How well do first-principles methods describe KTeF5 (Pbcm)?

### Volume
| source | value | notes |
|---|---|---|
| r2SCAN+rVV10 | 16.43 Å³/atom | calculated |
| DFT-r2SCAN | 17.32 Å³/atom | calculated |
| expt. | 17.48 Å³/atom | diffraction |

### Density
| source | value | notes |
|---|---|---|
| r2SCAN+rVV10 | 3.78 g/cm³ | calculated |
| DFT-r2SCAN | 3.58 g/cm³ | calculated |
| expt. | 3.55 g/cm³ | pycnometry in perfluorotetralin |
| expt. | 3.547 g/cm³ | single crystal, 298 K, X-ray density |